First-principles data

| Formula | Symmetry | System | measured | Theory | Remark | Result |
|---|---|---|---|---|---|---|
| RuRhAl2 | P4/mmm | uniaxial [110] strain of -2% | - | PBE | - | cell length a 2.979 angstrom; length of lattice vector c 6.039 angstrom; D_calc 7.998 g/cm^3; ⟨dNN⟩ 2.560 angstrom; shortest bond length from Rh to its first coordination sphere 2.591 angstrom; longest Rh–X distance (X = first-shell neighbor) 2.633 angstrom |
| Pt3TeSSe4 | - | sheet, -0.8% uniaxial strain along the shortest lattice vector | - | SCAN | doubtful | E_vac − E_CBM 4.6 eV |
| Pt8Ge3Si5 | Pm | +1% uniaxial strain along [100] | - | r2SCAN | - | longest Ge–X distance (X = first-shell neighbor) 2.957 angstrom; average transverse strain -0.336 % |
| GaB3N2P2 | Amm2 | at 1.5 GPa | - | PET-OMat-S (machine-learned potential) | - | average volume per atom 11 Å3/atom |
| wurtzite AlSb | P63mc | +1% biaxial strain in the (11-20) plane, other dimensions held | unstrained AlSb (cubic): smallest direct gap = 2.3 eV (4.2 K, at the Γ point) | PBE | - | theoretical smallest valence-to-conduction band gap at the same k-point 0.971 eV |
| HgI2 | - | sheet | - | r2SCAN | doubtful | direction-averaged hole mass mh (harmonic mean) 0.857 m_0 |
| ZrSiC2 | P3m1 | ε_biax = +0.8% in the (0001) plane | - | r2SCAN+D3(BJ)-ATM | - | me* 0.76 m_0 |
| V4NiAs | P4/mcc | - | - | PBE | - | average volume per atom 14 Å3/atom |
| Sr2TiZrO6 | P4/mmm | - | - | r2SCAN | - | enthalpy of formation -3.5 eV atom⁻¹ |
| Hf3Zr2C2N3 | Cm | ε_biax = +3% in the (100) plane | - | PET-OMAD-S (machine-learned potential) | - | E_strained − E_unstrained 29.84 meV/atom; mean biaxial stress (tension positive) 12.90 GPa |
| Y2ScInN4 | P2/m | - | - | PET-OMat-S (machine-learned potential) | - | frequency of the lowest Γ-point optical mode (negative values denote imaginary frequencies) 98.57 1/cm |
| copper dibromide | C2/m | ε_biax = +0.8% in the (001) plane | unstrained CuBr2 (C2/m): volume = 25.58 Å³/atom (293 K, diffraction) | GFN1-xTB (tight binding) | doubtful: it relaxed to a cell whose proportions differ from the given one's by over 8% | average volume per atom 24 Å3/atom |
| WMoS2Se2 | - | sheet, in-plane strain: +3.2%, biaxial | - | PBEsol | doubtful | IP 5.2 eV |
| In3GaO6 | R3 | +1.6% biaxial strain in the (10-10) plane, other dimensions held | - | CHGNet 0.3.0 (machine-learned potential) | - | E_strained − E_unstrained 5.877 meV/atom; mean biaxial stress (tension positive) 4.573 GPa |
| CuSbPBr | P3m1 | - | - | PBE+D3(BJ) | - | frequency of the lowest Γ-point optical mode (negative values denote imaginary frequencies) 33.41 1/cm |
| HfMoN2 | Imm2 | uniaxial [100] strain of -1.5% | - | PBE | - | cell length a 2.952 angstrom; b-axis length 11.61 angstrom; length of lattice vector c 5.107 angstrom; D_calc 11.48 g/cm^3; ⟨dNN⟩ 2.206 angstrom; shortest bond length from N to its first coordination sphere 2.190 angstrom |
| TaNb3N4 | Pm | - | - | PET-OMat-S (machine-learned potential) | - | incompressibility 210 GPa |
| Pt3S2Se4 | C2/m | C2/m site ordering, fraction of unlike pairs = 44% | - | PET-OMAD-S (machine-learned potential) | doubtful: it includes the strain energy of another functional's geometry | energy relative to the C2/m ordering with 50% unlike pairs 2.432 meV/atom |
| Mg2TlAlI8 | Cmmm | - | - | PET-MAD-S 1.6 (machine-learned potential) | - | enthalpy of formation -1.0 eV atom⁻¹ |
| ScGa2N3 | P3m1 | - | - | MACE-MPA-0+D3(BJ) (machine-learned potential) | - | average volume per atom 12 Å3/atom |
| Cs4LiFeBr8 | P4/mmm | ε_biax = +4.5% in the (001) plane, all other strains zero | - | PET-OMat-S (machine-learned potential) | - | E_strained − E_unstrained 7.993 meV/atom; mean biaxial stress (tension positive) 0.537 GPa |
| CoNiSi | F-43m | cell parameters taken from PtNiSi | - | PBEsol | - | net magnetic moment μ 0.6 μ_B/atom |
| CrMoN2 | P63/mmc | - | - | MACE-MPA-0 (machine-learned potential) | without LO-TO splitting | highest phonon wavenumber at q = 0 (without LO–TO splitting) 599 1/cm |
| GeBi2Sb2Se7 | P3m1 | - | - | rev-vdW-DF2 | - | enthalpy of formation -0.3 eV atom⁻¹ |
| Hf2N2O | P21/m | - | - | r2SCAN | - | energy per atom referenced to the C2/c structure 38.84 meV/atom |
| delafossite copper aluminum dioxide | R-3m | - | volume = 10.04 Å³/atom (diffraction) | PBEsol | - | average volume per atom 9 Å3/atom |
| B20 manganese monogermanide | - | - | - | LDA | doubtful: it includes the strain energy of another functional's geometry | enthalpy of formation -0.1 eV atom⁻¹ |
| VNbO4 | Cmmm | - | - | SCAN | doubtful: it includes the strain energy of another functional's geometry | enthalpy of formation -2.8 eV atom⁻¹ |
| fcc nickel | - | - | plasma energy = 4.9 eV | PBEsol | doubtful | intraband plasma frequency ωp (isotropic average) 7.419 eV |
| Hf3ZrCN3 | Pmm2 | ε_biax = -1% in the (001) plane | - | PBE | - | DOS near EF (about ±0.2 eV) 0.281 states/eV per atom; E_strained − E_unstrained 4.009 meV/atom; mean biaxial stress (tension positive) -5.564 GPa |
| Y4Ti3SnO14 | R-3m | - | - | GLLB-SC | - | theoretical smallest valence-to-conduction band gap at the same k-point 5.381 eV |
| Ca2Hf2SnCl5 | Immm | - | - | PET-OMat-S (machine-learned potential) | - | incompressibility 48 GPa |